Computed values

rhombohedral BaBiISr [R3m] by optB88-vdW => computed Eg^dir 0.996 eV
rhombohedral AlN₄Sc₃ [R3̄m], under biaxial strain of +2% in the (0001) plane by r²SCANh => computed Eg^dir 2.606 eV
rhombohedral LaO₆Pb₂Ta [R3̄] by r2SCAN meta-GGA => computed Eg^dir 3.270 eV
rhombohedral S₂SeTe₂Zn₅ [R3m], +1% [11̄00] uniaxial strain by HSE06 hybrid DFT => computed Eg^dir 1.257 eV, elastic strain energy 0.564 meV atom⁻¹, uniaxial stress σ (positive in tension) 0.750 GPa
orthorhombic AsGa₃P₂ [C222] by HSE06 hybrid DFT => computed Eg^dir 2.127 eV
tetragonal AuH₅Rb₂ [I4mm], +3.6% equibiaxial strain in (001), other strain components zero by HSE06 hybrid DFT => computed Eg^dir 2.633 eV, elastic strain energy 4.380 meV atom⁻¹, average in-plane normal stress (+ tensile, − compressive) 0.894 GPa
Na2Pd3Se4 [Fmmm] by r²SCAN+D3(BJ) (remark: doubtful: the gap is so narrow that the bands may be crossed or inverted) => computed Eg^dir 0.224 eV
trigonal LaO₆PbSb [P312] by DD-RSH-CAM => computed Eg^dir 5.090 eV
orthorhombic PtRb₂Se₂ [Immm] by EV93 => computed Eg^dir 1.837 eV
trigonal Ga₅In₃N₈ [P3m1] by HSE06 hybrid DFT => computed Eg^dir 1.440 eV
tetragonal Cd₅SSe₄ [I4̄] by HISS => computed Eg^dir 1.983 eV
rhombohedral CdSe₂Zn [R3m], under biaxial strain of -1% in the (0001) plane by HSE06 hybrid DFT => computed Eg^dir 1.685 eV, elastic strain energy 1.887 meV atom⁻¹, average in-plane normal stress (+ tensile, − compressive) -1.022 GPa; vs lab value: unstrained CdSe2Zn (alloy, F-43m): band gap = 2.1 eV (experimental value quoted from Adachi's 2009 compilation)
rhombohedral S₃SiZn [R3̄] by HSE06 hybrid DFT => computed Eg^dir 3.146 eV, hole eff. mass (directional harmonic avg.) 0.506 m₀, VRH shear modulus G 19.62 GPa, polycrystalline Young's modulus (Hill) 49.90 GPa, c11 191.0 GPa, c12 70.36 GPa
tetragonal MoO₈TiY₂ [I4̄] by HSE06 hybrid DFT => computed Eg^dir 4.029 eV
orthorhombic HgSTeZn [I2₁2₁2₁], -0.75% [001] uniaxial strain by DD-r²SCANH => computed Eg^dir 1.276 eV
monoclinic Pb₂SSe₂Sn₂Te [Cm], uniaxial ε_[010] = +1.6%, ε⊥ = 0 by LMBJ => computed Eg^dir 0.723 eV